DFT results

lead zirconate (P4mm, No. 99) (+1.5% (001) biaxial strain, out-of-plane dimension fixed) was studied in PBEsol, where its lowest optical phonon at the zone centre (negative if imaginary) equals -61.33 cm⁻¹.
Within PBE, Fe$_{2}$PtPd (Pmmm, No. 47) is found to have a density of states within about 0.2 eV of the Fermi level of 0.630 states/eV per atom, a mean Fermi velocity of 4.520 10⁵ m/s, a spin polarisation near the Fermi level of -45.60 % and a largest spin moment on one atom of 2.896 μB.
Sc$_{2}$Ir$_{5}$NiB$_{2}$ (P4/mbm, No. 127) was studied in PBE, where its net moment equals 0.08 μB per atom.
Within LDA, Zn3S2Se (I-4m2) is found to have a mean electron mass of 0.14 electron masses.
Within MACE-MPA-0 (machine-learned potential), CdMgSn2O6 (R3) is found to have an energy of formation of -1.91 eV per atom.
FeB-type hafnium monosilicide (uniaxial [100] strain of -2%) was studied in rev-vdW-DF2, where its theoretical band gap equals 0.00 eV.
Within r2SCAN, In5PAs4 (I-4m2) (-1.5% uniaxial strain along [110]) is found to have an energy relative to the unstrained cell of 1.046 meV/atom and a uniaxial stress, positive in tension of -0.772 GPa.
InAlO3 (Pm-3m) was studied in PBE, where its density of states within about 0.2 eV of the Fermi level equals 0.259 states/eV per atom, its shear modulus (Hill average) equals 83.73 GPa, its Young's modulus (Hill average) equals 217.6 GPa, its elastic constant C11 equals 269.7 GPa, its elastic constant C12 equals 135.9 GPa and its elastic constant C44 equals 97.29 GPa.
14H-silicon carbide was studied in SCAN, where its theoretical smallest direct gap equals 3.338 eV. Experiment gives SiC (cubic, F-43m) a smallest direct gap of 6.0 eV (300 K).
Within optB88-vdW, LuGa3 (Pm-3m) is found to have a theoretical band gap of 0.00 eV. Measurements on it find a band gap of 0 eV (a metal, no gap).
Within PBE, Al2Ga2SiO8 (C2/m) is found to have a mean distance from the Al site to its 6 nearest neighbours of 1.934 Å.
Within r2SCAN, WMoSe$_{4}$ (P$\bar{6}$m2, No. 187) (under biaxial strain of +0.5% in the (0001) plane) is found to have a mean electron mass of 0.52 electron masses.
Within GLLB-SC, InGaPAs (P3m1, No. 156) (uniaxial [0001] strain of -1%) is found to have a theoretical smallest direct gap of 0.609 eV.
Si$_{3}$C$_{2}$Ge (Cm, No. 8) (under biaxial strain of +0.75% in the (001) plane) was studied in r2SCAN, where its longest distance from Si to its first shell of neighbours equals 1.996 Å and its strain normal to the (001) plane equals -0.512 %.
Within CHGNet 0.3.0 (machine-learned potential), BaCrSb2 (I4/mmm) (at 6 GPa) is found to have a volume of 26.5 Å³ per atom.
diamond (carbon) was studied in LDA, where its bulk modulus equals 463 GPa. Experiment gives it a bulk modulus of 444.8 GPa (diamond, single crystal, natural isotopic composition, 1.1% 13C, Brillouin scattering).
Within PBEsol, Ag$_{2}$GeO$_{2}$ (C2/c, No. 15) (uniaxial [001] strain of +2%) is found to have a volume of 15.2 Å³ per atom.
AsSbSeTe$_{2}$ (R3m, No. 160) was studied in GW (G0W0 from PBE) (remark: doubtful: the step to a band edge, which was taken from another method's bands, may not hold here), where its theoretical band gap equals 0.27 eV.
Within PBEsol, BaSrZr2O6 (Pmm2) is found to have an energy of formation of -3.35 eV per atom.
VNb2WC4 (Pmm2) was studied in MACE-MPA-0 (machine-learned potential) (remark: without LO-TO splitting), where its top optical phonon equals 590 cm⁻¹.
Within PW91, TiSi$_{2}$O$_{6}$ (C222, No. 21) is found to have a theoretical band gap of 4.20 eV.
A 2D sheet of In$_{2}$GaSe$_{3}$ (-1% uniaxial strain along the shortest lattice vector) was studied in WC, where its mean electron mass equals 0.17 electron masses.
CuAu-ordered InGaP$_{2}$ (P$\bar{4}$m2, No. 115) was studied in PBE+D3(BJ), where its theoretical smallest direct gap equals 0.956 eV. As measured, InGaP2 (alloy, F-43m) has a band gap of 1.9 eV (295 K).
A sheet of GaSbSe3 (+3% biaxial strain in its plane) was studied in LDA, where its work function equals 4.59 eV.